1. HfGa2-type TiAl2, at 10 GPa: r²SCAN cell volume per atom 14.6 Å^3/atom [experiment: TiAl2 (Cmmm) at ambient pressure: volume 16.09 Å³/atom (diffraction)]
2. SiSe2 in I4/mcm: r2SCAN+D3(BJ) hole effective mass (harmonic mean over directions) 1.488 m_e
3. Co2HfGe2 in I4/mmm, #139: r²SCAN cell volume per atom 14.1 Å^3/atom
4. Mg2ZnS2Te in Cmc2_1, #36: HSE unit-cell edge length a 12.26 angstrom, lattice constant b 7.167 angstrom, lattice parameter c 6.755 angstrom, theoretical density 3.422 g cm⁻³, mean NN distance 2.446 angstrom
5. MgTiCdGa in Pmmm, #47, under biaxial strain of -1% in the (010) plane: LDA cell volume per atom 16.7 Å^3/atom
6. CoIrSi4 in P4/mmm, #123: LAK density of states N(E) averaged over approximately E_F ± 0.2 eV 0.281 states/eV per atom
7. Zn4TaNbO9 in P3c1: PET-OMat-S (machine-learned potential) elastic modulus C44 32.88 GPa, VRH Poisson's ratio 0.350, longitudinal wave velocity of the polycrystalline aggregate 5.685 km/s, speed of sound (shear waves, polycrystal) 2.734 km/s, Debye temperature Θ_D from the average sound velocity 406.2 K
8. wolframite-type InVO4 in P2/c, +2% biaxial strain in the (100) plane: HLE17 (remark: doubtful) m_e* 2.88 m_e
9. Cs2AgAuTe2 in P-6m2, #187: r²SCAN elastic modulus C44 11.86 GPa, VRH Poisson's ratio 0.281, longitudinal wave velocity of the polycrystalline aggregate 2.754 km/s, speed of sound (shear waves, polycrystal) 1.519 km/s, Debye temperature Θ_D from the average sound velocity 150.8 K
10. Ti4NbW3Cu4 in P-1, #2: GGA-PBEsol cell volume per atom 14.5 Å^3/atom
11. ordered Sn0.25Ge0.75P in C2/m, #12: rev-vdW-DF2 cell volume per atom 23.0 Å^3/atom
12. Ba4Si3O10 in I4/mmm: SevenNet-0 (machine-learned potential) (remark: without LO-TO splitting) highest optical phonon frequency at Γ 653 1/cm
13. Zr4S2Se5Te in P3m1, #156, under biaxial strain of -1.5% in the (0001) plane: LDA+SOC calculated E_g 0.00 eV
14. Pb3Ge5 in R3m, #160: MACE-MPA-0 (machine-learned potential) heat of formation 0.17 eV per atom
15. ScNiSb in F-43m, #216, in the LuNiSb lattice: AM05+U VRH Poisson's ratio 0.209, longitudinal wave velocity of the polycrystalline aggregate 4.935 km/s, speed of sound (shear waves, polycrystal) 2.992 km/s, Debye temperature Θ_D from the average sound velocity 367.6 K
16. YAgPb in P63/mmc: HSE12s+SOC calculated E_g 0.00 eV
17. V2MoO6 in P-31m, #162: HSE03 magnetic moment 0.44 μB per atom
18. Nb5WCr4 in P4/mmm: r²SCAN cell volume per atom 15.2 Å^3/atom
19. La2Rh4FeBi3 in P-4m2, #115: r2SCAN+SOC (remark: not the ground state) magnetic moment 0.28 μB per atom
20. CdHg3BeTe5 in R3m, #160: GGA-PBEsol heat of formation -0.17 eV per atom
21. AlIn5P6 in P31m, #157: HSE calculated minimum direct band gap 1.851 eV
22. Mn2C in Pnnm: LDA calculated E_g 0.00 eV
23. Ag7Pt in C2/m: GGA-PBEsol heat of formation 0.00 eV per atom
24. FeIr2Ga3 in P4/mmm: PET-OMat-S (machine-learned potential) heat of formation -0.28 eV per atom
25. Ti3Sn in Pm-3m, #221, biaxially strained by +2.4% in the (110) plane, cell otherwise fixed: r²SCAN mean NN distance 2.937 angstrom, minimum distance from Sn to its nearest neighbors 2.937 angstrom, longest Sn–X distance (X = first-shell neighbor) 3.008 angstrom
26. Ba2ZnS3 in Pnma, #62, under biaxial strain of +0.8% in the (001) plane: optB88-vdW hole effective mass (harmonic mean over directions) 0.692 m_e
27. HgZnSSe in R3m, #160: Stillinger-Weber (force field) elastic modulus C44 25.20 GPa, VRH Poisson's ratio 0.334, longitudinal wave velocity of the polycrystalline aggregate 3.942 km/s, speed of sound (shear waves, polycrystal) 1.966 km/s, Debye temperature Θ_D from the average sound velocity 228.4 K
28. Sc2Ag2Cu2InGa in P-4m2, #115: r²SCAN (remark: doubtful) G_Hill 33.55 GPa, polycrystalline Young's modulus (Hill) 90.92 GPa, VRH Poisson's ratio 0.355, longitudinal wave velocity of the polycrystalline aggregate 4.436 km/s, speed of sound (shear waves, polycrystal) 2.102 km/s, Debye temperature Θ_D from the average sound velocity 274.5 K
29. Ti5CoZn4 in P4/mmm, #123: GGA-PBEsol heat of formation -0.24 eV per atom
30. InSCl in R3m, #160: LDA elastic modulus C33 39.50 GPa, elastic modulus C44 3.43 GPa, VRH Poisson's ratio 0.368
31. CoNiPt2 in Pmmm, #47, Pmmm ordering, 50% unlike pairs: BEEF-vdW magnetic moment 0.81 μB per atom
32. La3Cu2Zn4 in C2/m: vdW-DF3-opt2 (remark: doubtful: it includes the strain energy of another functional's geometry) heat of formation -0.32 eV per atom